Calculated properties

Q: What does BEEF-vdW give for tetragonal MnGaGe [P4/nmm]?
A: The DOS near EF (about ±0.2 eV) is 0.486 states/eV per atom, the electron spin polarization in an energy window around EF is 25.33 % and the highest spin magnetic moment among all atomic sites is 2.318 μ_B.
Measurements on it find an ordered moment of 1.66 μB (Cu2Sb type, for Mn, M(I) site).

Task: estimate the MN15 result for tetragonal K₂Mg₂AsBi [P4mm].
Answer: cell volume per atom 30.6 A^3/atom

Task: estimate the HSE06 result for cubic ordered Al₀.₂₅In₀.₇₅N [P4̄3m].
Answer: cell volume per atom 14.0 A^3/atom

Task: estimate the r2SCAN result for BaCuSi2 [R-3m].
Answer: DOS near EF (about ±0.2 eV) 0.327 states/eV per atom, Drude plasma energy ħω_p averaged over directions 3.926 eV, free-carrier plasma energy in the ab plane 4.274 eV, intraband plasma frequency ωp (E ∥ c) 3.114 eV, directionally averaged resistivity–mean free path product 21.64 10⁻¹⁶ Ω m² and product of resistivity and electron mean free path in the ab plane 19.19 10⁻¹⁶ Ω m²

Task: estimate the HSE06 result for monoclinic TeO₂ [C2].
Answer: theoretical minimum direct band gap 3.883 eV
In experiments on TeO2 (alpha-TeO2 (paratellurite), P41212), the smallest direct gap is 3.79 eV (powder, diffuse reflectance spectroscopy).

Task: estimate the RS-DDH result for cubic Li₃Sb (sheared by +1.2% between the [110] and [001] axes).
Answer: theoretical band gap 1.21 eV
Experimentally, unstrained Li3Sb (β, Fm-3m) has a band gap of 1.25 eV.

Task: estimate the r2SCAN result for rhombohedral BeMg₃TeS₃ [R3m].
Answer: hole effective mass (harmonic mean over directions) 0.734 m_e

Task: estimate the r2SCAN result for Al4SnO8 [C2/m].
Answer: orientationally averaged electronic relative permittivity εr,∞ 3.059 and directionally averaged long-wavelength refractive index 1.749

Q: What does r2SCAN+rVV10 give for monoclinic ordered Ba₀.₅Sr₀.₅Pb₂As₂ [P2/m]?
A: The cell volume per atom is 30.8 A^3/atom.

Task: estimate the SevenNet-0 (machine-learned potential) result for tetragonal ordered Cd₀.₂₅Zn₀.₇₅Te [P4̄m2] (+1.6% (001) biaxial strain).
Answer: energy relative to the unstrained structure 1.975 meV per atom and average in-plane stress (tensile positive) 0.604 GPa

Q: What does MACE-MPA-0 (machine-learned potential) give for orthorhombic CaMgHf₂O₆ [Imm2]?
A: The K0 is 169 GPa.

Task: estimate the BEEF-vdW result for triclinic ordered AgAl₀.₅Ga₀.₅STe [P1].
Answer: enthalpy of formation -0.48 eV per atom

Task: estimate the N12 result for tetragonal HfPdAl₂ [P4/mmm] (at the lattice parameters of HfPdGa₂) (remark: without LO-TO splitting).
Answer: maximum zone-center phonon frequency (no LO-TO splitting) 368 cm^-1

Task: estimate the PBEsol result for Ti4Al3 [I4/mmm].
Answer: DOS near EF (about ±0.2 eV) 1.030 states/eV per atom, G_Hill 40.68 GPa, VRH Young's modulus 108.9 GPa, C11 217.1 GPa, C12 26.94 GPa and C13 95.46 GPa

Task: estimate the r2SCAN result for zinc-blende ZnTe (at 6 GPa).
Answer: length of lattice vector a 5.920 Å, calculated density 6.179 g cm⁻³, ⟨dNN⟩ 2.563 Å, shortest bond length from Zn to its first coordination sphere 2.563 Å, maximum first-shell Zn–neighbour separation r_max 2.563 Å and relative volume change -9.228 %
When ZnTe (cubic, F-43m) at ambient pressure is measured, a = 6.1 Å and the density is 5.51 g/cm³ (298 K).

Task: estimate the HSE06 result for tetragonal RuCu₃Al₄ [P4/mmm].
Answer: lowest zone-center optical phonon frequency (negative if imaginary) 93.54 cm^-1

Task: estimate the PBEsol result for tetragonal GeSi₅ [I4̄m2] (uniaxial [001] strain of -2.4%, laterally clamped).
Answer: energy relative to the unstrained structure 5.584 meV per atom and stress along the uniaxial loading direction (positive for tension) -3.670 GPa

Task: estimate the PBEsol result for orthorhombic ordered Ga₀.₈Al₀.₂Sb [Imm2] (remark: without LO-TO splitting).
Answer: maximum zone-center phonon frequency (no LO-TO splitting) 314 cm^-1

Task: estimate the r2SCAN result for triclinic CdAlGaSe₃Te [P1].
Answer: electron effective mass 0.19 m_e

Q: What does MACE-MPA-0 (machine-learned potential) give for In4GaAs5 [I-4]?
A: The enthalpy of formation is -0.26 eV per atom.

Task: estimate the MACE-MPA-0 (machine-learned potential) result for tetragonal ordered Pt₂Ge₀.₅Si₀.₅ [P4/mmm].
Answer: C44 49.42 GPa, Poisson's ratio (Hill) 0.411, longitudinal sound velocity vl (polycrystalline) 3.742 km s⁻¹, transverse sound velocity vt of the polycrystalline aggregate 1.457 km s⁻¹ and elastic Debye temperature θD 194.0 K

Q: What does DD-r2SCANH+SOC give for monoclinic HgSbO₂F [P2₁/m] (at the lattice parameters of CdSbO₂F)?
A: The theoretical band gap is 2.49 eV.

Task: estimate the Stillinger-Weber (force field) result for CdZn2HgSeTe3 [Cm] (-1% biaxial strain in the (001) plane).
Answer: lowest zone-center optical phonon frequency (negative if imaginary) 58.37 cm^-1

Q: What does r2SCAN give for hexagonal KLuO₂ [P6₃/mmc]?
A: The cell volume per atom is 15.2 A^3/atom.

Q: What does evGW0@r2SCAN give for GaAl2N3 [Cmc21]?
A: The theoretical band gap is 5.47 eV.
In experiments on GaAl2N3 (alloy, P63mc), the band gap is 4.87 eV (film, optical transmittance and reflectance).

Task: estimate the HSE06 result for trigonal CsRbTeF₆ [P3] (-0.5% (0001) biaxial strain).
Answer: theoretical band gap 6.19 eV

Task: estimate the MACE-MPA-0 (machine-learned potential) result for Cu2CdSiSeSTe2 [P1].
Answer: transverse sound velocity vt of the polycrystalline aggregate 1.927 km s⁻¹ and elastic Debye temperature θD 219.8 K

Q: What does rVV10 give for monoclinic ordered InTe₀.₂₅Se₀.₅S₀.₂₅ [Cm] ((100) plane strained biaxially by -4.5%, remaining dimensions unchanged)?
A: The theoretical minimum direct band gap is 0.538 eV.

Task: estimate the HISS result for Ti3WAu2 [P4/mmm] (remark: doubtful).
Answer: magnetization M 0.22 μ_B/atom

Task: estimate the PET-OMat-S (machine-learned potential) result for Ga2AlBP4 [R3m] (-1.5% biaxial strain in the (11-20) plane).
Answer: energy relative to the unstrained structure 5.282 meV per atom and average in-plane stress (tensile positive) -3.063 GPa

Q: What does LDA give for monoclinic Al₅GaTe₆ [Cm]?
A: The cell volume per atom is 29.9 A^3/atom.

Q: What does r2SCAN give for tetragonal Ba₂ZrTaO₆ [P4/mmm]?
A: The basal-plane ρe-ph at 300 K is 20.80 uOhm cm, the phonon-limited electrical resistivity ρc at 300 K is 20.53 uOhm cm, the total EPC strength λ is 0.239 and the conduction-electron mean free path at 300 K is 11.29 nm.